First-principles data

Pd substituting for Ag in AgAl in P-6m2 (12.5% Pd) was studied in r²SCAN, where its density of states within about 0.4 eV of the Fermi level equals 0.244 states/eV per atom. A two-dimensional crystal of Ge<sub>3</sub>H (with Cl for the outermost H) was studied in r²SCAN, where its ionization potential equals 6.08 eV. BiF<sub>5</sub> in I4/m was studied in PBE+D3(BJ), where its lattice constant a equals 6.630 Å and its lattice constant c equals 4.328 Å. Measurements on BiF5 (I4/m) find a = 6.581, c = 4.229 Å (diffraction). Within GGA-PBE, ε-TaN in P-62m is found to have a volume of 11.5 Å³/atom. In experiments on it, the volume is 11.34 Å³/atom (diffraction). Within GGA-PBEsol, a neutral Cu-site vacancy in CuBa<sub>2</sub>HgO<sub>4</sub> in P4/mmm (32-atom cell) (remark: doubtful) is found to have a density of states within about 0.4 eV of the Fermi level of 0.164 states/eV per atom. A neutral Se-on-Sn antisite defect (site 1 of 2) in SnSSe in P3m1 (24-atom cell, from the pure elements) was studied in optB88-vdW (remark: doubtful: it includes the strain energy of another functional's geometry), where its formation energy equals 1.75 eV. Within MACE-MPA-0 (machine-learned potential), the neutral O self-interstitial in ZrHfO<sub>4</sub> in Pc (24-atom cell, from the pure elements) is found to have a formation energy of 1.68 eV. GaAl5As6 in C2/m was studied in GGA-PBE, where its lattice constant a equals 13.77 Å, its lattice constant b equals 3.782 Å, its lattice constant c equals 8.928 Å, its density equals 4.813 g/cm³, its mean distance to the nearest neighbour equals 2.646 Å and its β of the conventional cell equals 103.9 °.